Q: What does DFT-r2SCAN give for CoNiV4Se8 (cobalt nickel vanadium selenide) (P-1)?
A: The average volume per atom is 17 Å³ per atom.

Q: What does DFT-r2SCAN give for the Ni-Re compound Ni4Re (I4/m)?
A: The average volume per atom is 11 Å³ per atom.

Q: What does DFT-r2SCAN give for KAlSeTe (Cc)?
A: The average volume per atom is 32 Å³ per atom.

Q: What does DFT-PBEsol give for La3AuN3 (lanthanum gold nitride) (P4/mmm)?
A: The average volume per atom is 18 Å³ per atom.

Q: What does PET-OMat-S (machine-learned potential) give for CuZnO2 (copper zinc oxide) (P3m1) (-1% uniaxial deformation along [1-100])?
A: The average volume per atom is 12 Å³ per atom.

Task: estimate the DFT-PBEsol result for Sr3MnN3 (strontium manganese nitride) (P63/m) (FM state).
Answer: average volume per atom 19 Å³ per atom

Task: estimate the DFT-PBEsol result for KPtAu3C6N6 (P312).
Answer: average volume per atom 17 Å³ per atom

Q: What does DFT-r2SCAN give for La3GeN2 (I4/mmm)?
A: The average volume per atom is 24 Å³ per atom.

Task: estimate the MACE-MPA-0 (machine-learned potential) result for Sr2V3O8 (strontium vanadium oxide) (C2/m).
Answer: average volume per atom 14 Å³ per atom

Task: estimate the PET-OMat-S (machine-learned potential) result for the Au-Al compound Au8Al (C2/m) (remark: doubtful: it relaxed to a cell whose proportions differ from the given one's by over 8%).
Answer: average volume per atom 18 Å³ per atom

Q: What does HISS give for MoCo3Si4 (molybdenum cobalt silicide) (R3)?
A: The average volume per atom is 11 Å³ per atom.

Task: estimate the HSE06+D3 result for C2Cl4N3P (Cmcm) (P = 1.5 GPa).
Answer: average volume per atom 18 Å³ per atom

Task: estimate the DFT-HSE06 result for K2TaNbO6 (potassium tantalum niobium oxide) (Imm2).
Answer: average volume per atom 13 Å³ per atom

Q: What does DFT-r2SCAN give for Zn2Hg2SSe3 (P3m1)?
A: The average volume per atom is 25 Å³ per atom.

Q: What does rVV10 give for C10H8N6 (P21) (P = 1 GPa)?
A: The average volume per atom is 10 Å³ per atom.
When C10H8N6 (P21) at ambient pressure is measured, the volume is 9.85 Å³/atom (296 K, diffraction).

Q: What does r²SCAN+D3(BJ) give for TaPt3Se8 (tantalum platinum selenide) (C2/m) (+1.6% uniaxial deformation along [001])?
A: The average volume per atom is 22 Å³ per atom.

Task: estimate the EAM (force field) result for TiCu2Al (P4/mmm) (P4/mmm order with 33% unlike pairs).
Answer: average volume per atom 15 Å³ per atom
As measured, TiCu2Al (Fm-3m) has a volume of 13.66 Å³/atom (diffraction).

Task: estimate the r²SCAN+SOC result for LaCuZnGe2 (lanthanum copper zinc germanide) (I-4m2).
Answer: average volume per atom 19 Å³ per atom

Task: estimate the MACE-MPA-0 (machine-learned potential) result for the Cu-Zn-Sn compound Cu12Zn3Sn (P4/mmm) (P = 16 GPa).
Answer: average volume per atom 12 Å³ per atom

Q: What does DFT-PBEsol give for AgCu6Ge (silver copper germanide) (P-6m2)?
A: The average volume per atom is 12 Å³ per atom.

Task: estimate the M06-SX result for B2 cobalt monoaluminide.
Answer: average volume per atom 11 Å³ per atom

Q: What does PET-MAD-S 1.6 (machine-learned potential) give for Al7PAs2Sb4 (R3m)?
A: The average volume per atom is 26 Å³ per atom.

Task: estimate the rev-vdW-DF2 result for Zr3S5Se (R3).
Answer: average volume per atom 23 Å³ per atom

Task: estimate the SevenNet-l3i5+D3(BJ) (machine-learned potential) result for gallium orthoarsenate (C2221).
Answer: average volume per atom 15 Å³ per atom
Experiment gives GaAsO4 (P3121) a volume of 13.61 Å³/atom (173 K, diffraction).